DFT results

K4ZnP2 (space group R-3m), (11-20) surface, 13.9 Å film / HSE06@PBE / calculated minimum direct energy gap 1.131 eV
BN (space group P-6m2, no. 187), isolated sheet, 1 layer thick / DFT-LDA / calculated minimum direct energy gap 4.551 eV [experiment: BN (hexagonal layered, P63/mmc): smallest direct gap 6.36 eV (film, 300 K, photocurrent excitation spectroscopy)]
β-Sn3N4, (0001) slab, d_slab = 8.6 Å / GGA-PBE (remark: doubtful: the gap is so narrow that the bands may be crossed or inverted) / calculated minimum direct energy gap 0.017 eV [experiment: bulk Sn3N4 (γ, spinel, Fd-3m): band gap 1.55 eV]
Na2CoGaO4 (space group C2/m) / r2SCAN+rVV10 / calculated minimum direct energy gap 2.043 eV